Computed values

* trigonal CV$_{2}$ [P$\bar{3}$m1], -2% (11$\bar{2}$0) biaxial strain: SCAN Fermi velocity averaged over the Fermi surface 2.389 10⁵ m/s
* tetragonal La$_{3}$YIn$_{4}$ [P4/mmm]: PBEsol+SOC DOS near E$_{F}$ (about ±0.2 eV) 0.556 states/eV per atom
* Cs2MnF6 [P-3m1], +1% biaxial strain in the (0001) plane: B1WC calculated bandgap energy 4.99 eV
* tetragonal Ba$_{2}$CaRuSe$_{6}$ [I4/m], +2.4% (001) biaxial strain: DFT (PBEsol) DOS near E$_{F}$ (about ±0.2 eV) 0.785 states/eV per atom, spin polarization near E$_{F}$ -31.68 %, largest local spin magnetic moment μ$_{spin}$ 0.668 μ_B, E(ε) − E(0) 10.88 meV/atom, mean in-plane normal stress in the tension-positive convention 2.418 GPa
* trigonal ZrPt$_{2}$Se$_{3}$Te$_{3}$ [P3m1]: rVV10 K$_{0}$ 46 GPa
* hexagonal ScAuSn [P$\bar{6}$m2]: r2SCAN meta-GGA atomic volume 20.7 Å³/atom; vs measured: ScAuSn (F-43m): volume = 22.04 Å³/atom (diffraction)
* trigonal CaPbTeO$_{6}$ [P312]: r2SCAN+D3(BJ) direction-averaged hole mass m$_{h}$ (harmonic mean) 4.157 m₀
* orthorhombic VCoGe [Pnma], +1% (100) biaxial strain: r2SCAN meta-GGA lattice parameter a 5.966 Å, b lattice parameter 3.668 Å, unit-cell parameter c 6.970 Å, mass per unit volume 7.947 g/cm3, mean distance to the closest neighbouring atom 2.387 Å, shortest Ge–neighbor distance in the first coordination shell 2.310 Å
* hexagonal MoSe$_{2}$ [P$\bar{6}$m2], under 0.5 GPa pressure: revTPSS conduction-band effective mass 0.63 m₀; vs measured: MoSe2 (P63/mmc): electron mass = 0.8 m_e (monolayer)
* trigonal BaSrSe₂O₈ [P3̄m1], constrained to the BaSrS₂O₈ lattice: HSE06 hybrid DFT calculated bandgap energy 6.17 eV
* rhombohedral ZrNb$_{3}$Se$_{8}$ [R$\bar{3}$m], +1.2% (0001) biaxial strain: r2SCAN+rVV10 lattice parameter a 7.205 Å, unit-cell parameter c 19.17 Å, mass per unit volume 5.792 g/cm3, mean distance to the closest neighbouring atom 2.624 Å, shortest Se–neighbor distance in the first coordination shell 2.619 Å, maximum first-shell Se–neighbour separation r$_{max}$ 2.673 Å
* rhombohedral Sc$_{2}$FeCo$_{3}$ [R$\bar{3}$m], -1.6% (0001) biaxial strain: DFT (PBEsol) E(ε) − E(0) 5.105 meV/atom, mean in-plane normal stress in the tension-positive convention -4.204 GPa
* orthorhombic Ba$_{4}$YBiO$_{8}$ [Cmmm]: SevenNet-0 (machine-learned potential) ΔE$_{f}$ -2.50 eV atom⁻¹
* orthorhombic MoO$_{3}$ [Cmcm], (100) plane strained biaxially by +1.6%, remaining dimensions unchanged: r2SCAN meta-GGA calculated bandgap energy 0.31 eV; vs measured: unstrained MoO3 (α, orthorhombic): band gap = 3.0 eV (bulk, approximate value)
* hexagonal-diamond Ge [P6$_{3}$/mmc], +1.5% (11$\bar{2}$0) biaxial strain: PET-OMAD-S (machine-learned potential) atomic volume 23.3 Å³/atom; vs measured: unstrained Ge (Fd-3m): volume = 22.64 Å³/atom (298 K, diffraction)
* orthorhombic Ti$_{4}$Mn$_{2}$Rh$_{4}$Au$_{2}$Al$_{3}$Ga [Fmm2], -1.5% uniaxial deformation along [010]: PET-OMAD-S (machine-learned potential) atomic volume 13.8 Å³/atom
* Sn2GeSi5 [Ima2]: MS1 (remark: doubtful: it includes the strain energy of another functional's geometry) relative energy vs. Amm2 ordering 8.174 meV/atom
* tetragonal Ta$_{2}$V$_{2}$Si$_{4}$As$_{3}$P [I4mm]: AM05 DOS near E$_{F}$ (about ±0.4 eV) 0.286 states/eV per atom
* ScFe4Ga [F-43m], spins parallel: HSE06 hybrid DFT net magnetization 1.70 μB per atom
* monoclinic MnBSi [P2$_{1}$/m]: r2SCAN+rVV10 DOS near E$_{F}$ (about ±0.2 eV) 0.176 states/eV per atom
* Ir3Co13 [Cmm2]: r2SCAN meta-GGA DOS near E$_{F}$ (about ±0.4 eV) 0.869 states/eV per atom, spin polarization near E$_{F}$ -41.98 %, largest local spin magnetic moment μ$_{spin}$ 1.980 μ_B
* orthorhombic Mn$_{4}$Cu$_{3}$Al [Immm]: r2SCAN meta-GGA atomic volume 11.3 Å³/atom
* ScBi [P213]: DFT (PBEsol) K$_{0}$ 68 GPa
* GdCu2 [Imma], -1.5% biaxial strain in the (001) plane: r2SCAN meta-GGA DOS near E$_{F}$ (about ±0.2 eV) 0.638 states/eV per atom, spin polarization near E$_{F}$ 1.99 %, largest local spin magnetic moment μ$_{spin}$ 7.197 μ_B, E(ε) − E(0) 2.465 meV/atom, mean in-plane normal stress in the tension-positive convention -1.528 GPa